Computed values

BaOs4B4 in P42/n by PBE => crystallographic density D<sub>x</sub> 12.95 g/cc, formation energy with respect to competing phases 75 meV per atom, cohesive energy E<sub>c</sub> 6.87 eV/atom, DOS at E<sub>F</sub> 0.76 per eV per atom
Tl6UO12 in R-3, pH: 12.5 by a Pourbaix diagram (r2SCAN, with tabulated energies of ions and oxides) => Gibbs free energy relative to the stable Pourbaix phases at 1.23 V and pH 12.5 0.02 eV/atom, fraction of atoms, not counting oxygen and hydrogen, that pass into solution or the gas phase at pH 12.5 and a potential of 1.23 V 14 %, Pilling–Bedworth ratio for the O-containing solids formed at pH 12.5 and 1.23 V 0.8
Pb2AlCl7 in Pmn21 by r2SCAN+rVV10 => formation energy with respect to competing phases 25 meV per atom
Gd<sub>2</sub>CuAl in Fm-3m by PBE => net magnetization 3.67 Bohr magnetons per atom
P in I4/mmm by r2SCAN+rVV10 => atomic volume 16.2 Å³ per atom [expt.: P (Cmce): volume 19.03 Å³/atom (293 K, diffraction)]
Na<sub>2</sub>MgAlF<sub>7</sub> weberite by HSE06 => computed smallest direct gap 9.28 eV
LaCo<sub>2</sub> in P6/mmm by PBE => crystallographic density D<sub>x</sub> 7.38 g/cc, formation energy with respect to competing phases 20 meV per atom, cohesive energy E<sub>c</sub> 4.82 eV/atom, DOS at E<sub>F</sub> 1.23 per eV per atom
Al2CrO4 in Imma by r2SCAN+U+rVV10 => net magnetization 0.00 Bohr magnetons per atom
CuCr<sub>2</sub>Te<sub>4</sub> in Fd-3m by r2SCAN+rVV10 => max. atomic moment 3.07 μB, saturation magnetic polarisation J<sub>s</sub> 0.37 T, abs(P(E<sub>F</sub>)) 39 %, energetic preference for ferromagnetism over the lowest-lying alternative ordering 37 meV per magnetic atom [expt.: ordered moment 1.982 μB (spinel, for Cr, 298 K, B site), saturation moment per atom 0.704 μB (normal spinel)]
CeCuAs<sub>2</sub> in P4/nmm by PBE => atomic volume 19.8 Å³ per atom
cubic perovskite SrCoO<sub>3</sub> by r²SCAN => net magnetization 0.60 Bohr magnetons per atom [expt.: saturation moment per atom 0.5 μB (cubic perovskite)]
ordered In<sub>0.5</sub>Al<sub>0.5</sub>P in Cm by HSEsol => enthalpy of formation -0.51 eV/atom
defect chalcopyrite CdIn2Te4 in I-4 by HSE06 => computed electronic band gap 1.69 eV [expt.: band gap 1.15 eV (indirect)]
LiPbOCl in C2/m by r2SCAN, harmonic => lowest Γ-point optical phonon frequency (r2SCAN, negative if imaginary) 38 1/cm, max. phonon frequency at q = 0 (r2SCAN, without NAC) 556 1/cm, lowest phonon frequency at cell-doubling wave vectors from r2SCAN (negative values denote imaginary modes) -22 1/cm, r2SCAN most negative phonon frequency (0 if no imaginary modes) -22 1/cm, maximum phonon energy ħω_max (r²SCAN) 573 1/cm
W<sub>8</sub>AlGe in P4mm by PBE => enthalpy of formation -0.01 eV/atom
PrSeS in P21/c by r²SCAN (remark: 4f moments left out) => net magnetization 0.00 Bohr magnetons per atom
Cr<sub>5</sub>TeI<sub>8</sub> in C2/m by r²SCAN => max. atomic moment 3.71 μB, saturation magnetic polarisation J<sub>s</sub> 0.00 T, energetic preference for ferromagnetism over the lowest-lying alternative ordering -12 meV per magnetic atom
Pb5Br4F6 in I4/mmm by r²SCAN => crystallographic density D<sub>x</sub> 7.58 g/cc, formation energy with respect to competing phases 3 meV per atom, cohesive energy E<sub>c</sub> 3.64 eV/atom
hollandite TiO2 in I4/m by r2SCAN+U => enthalpy of formation -3.24 eV/atom [expt.: TiO2 (phase not stated): formation enthalpy -944 kJ/mol, or -3.261 eV/atom (298 K)]
ordered In<sub>0.5</sub>Al<sub>0.5</sub>S in I4/mcm by r²SCAN => enthalpy of formation -1.01 eV/atom
Ni5CuGa2Al2 in R-3m by r²SCAN => enthalpy of formation -0.43 eV/atom
Co(OH)<sub>2</sub> in P2<sub>1</sub>2<sub>1</sub>2<sub>1</sub> by r²SCAN => computed smallest direct gap 1.95 eV
K<sub>2</sub>VF<sub>5</sub> in P4/mmm by r2SCAN+U => crystallographic density D<sub>x</sub> 2.71 g/cc, formation energy with respect to competing phases 19 meV per atom
GaBP<sub>2</sub>O<sub>8</sub> in I-4 by G0W0 with the Bethe-Salpeter equation (from r2SCAN) => computed optical band gap (G0W0-BSE) 8.12 eV, G0W0-BSE energy of the first direct exciton 8.17 eV, computed E<sub>b</sub> of the optical-gap exciton 1.20 eV
LiBO2 in P21/c, no spin by r2SCAN+rVV10 => K<sub>0</sub> 63 GPa
Rb2MnCoH6 in I4/mmm by r²SCAN => computed electronic band gap 0.00 eV
Ba<sub>3</sub>Er<sub>4</sub>O<sub>9</sub> in P3 by HSE06 (remark: 4f levels left out) => computed electronic band gap 4.93 eV
BaUTiO<sub>6</sub> in P2<sub>1</sub>/c by r2SCAN+U => enthalpy of formation -3.38 eV/atom
Rb<sub>4</sub>WO<sub>5</sub> in I4 by r2SCANh => computed smallest direct gap 4.33 eV, computed E<sub>gap</sub> with SO coupling 4.33 eV, crystallographic density D<sub>x</sub> 5.03 g/cc, formation energy with respect to competing phases 22 meV per atom
Ti<sub>6</sub>Os<sub>2</sub>Zn in I4/mmm by r2SCAN+rVV10 => computed electronic band gap 0.00 eV
K2CuF4 in Cmce by constrained RPA (on PBEsol's bands without spin) => interionic electron-transfer cost normalised to the hopping-induced spread of the orbitals 6.16, cRPA U/W ratio of the frontier d bands 5.76, Hubbard parameter U of the frontier d bands in the constrained random-phase approximation 2.8 eV
BaAgO<sub>2</sub> in P4/mmm by PBEsol => enthalpy of formation -1.51 eV/atom